Simulation summary

1. K2Te5 in #63: r2SCAN+rVV10 ΔEf -0.6 eV per atom
2. ordered K0.5Na2.5NbO4 in #1: r2SCAN meta-GGA ΔEf -2.4 eV per atom
3. Ti3AlC4 in #71: r2SCAN meta-GGA ΔEf -0.5 eV per atom
4. MnAuAl in I4mm: r2SCAN meta-GGA ΔEf -0.3 eV per atom
5. Zn2AlF7 in #139: r2SCAN meta-GGA ΔEf -3.0 eV per atom
6. LiMnO2 in Pmmn: DFT (PBE) ΔEf -1.9 eV per atom; vs observed: formation enthalpy = -839.4 kJ/mol, or -2.175 eV/atom (powder, 300 K)
7. K3CoS3 in #12: DFT (PBE) ΔEf -0.9 eV per atom
8. Rb2NaScF6 in #225: DFT (PBE) ΔEf -3.3 eV per atom
9. KAgBi2O4 in #12: HSE06 hybrid DFT ΔEf -1.0 eV per atom
10. ordered Cs0.5K0.25Li0.25Cl in #122: r2SCAN+rVV10 ΔEf -2.2 eV per atom
11. Si in I-42d, no spin: DFT (PBE) ΔEf 0.2 eV per atom
12. FeCoRhGe in F-43m: r2SCAN meta-GGA ΔEf -0.3 eV per atom